Simulation summary

When Zr₂S in P6₃/mmc is calculated with SCAN, the theoretical band gap is 0.00 eV.

When Al₉NbTa₂ in Fmmm is calculated with MS2 (remark: doubtful: it includes the strain energy of another functional's geometry), the formation energy is -0.36 eV/atom.

When Al₅InAs₃P₃ in P3m1 is calculated with r²SCAN, the lowest optical phonon at the zone centre (negative if imaginary) is 40.71 cm⁻¹, the mean lattice thermal conductivity at 300 K is 24.29 W/(m K), the lattice thermal conductivity across the c axis at 300 K is 31.64 W/(m K) and the mean lattice thermal conductivity at 300 K with a single isotope of each element is 24.30 W/(m K).

When wolframite-type MgWO4 in P2/c is calculated with GGA-PBEsol, the volume is 11.0 Å³/atom. In the lab, it shows a volume of 11.00 Å³/atom (diffraction).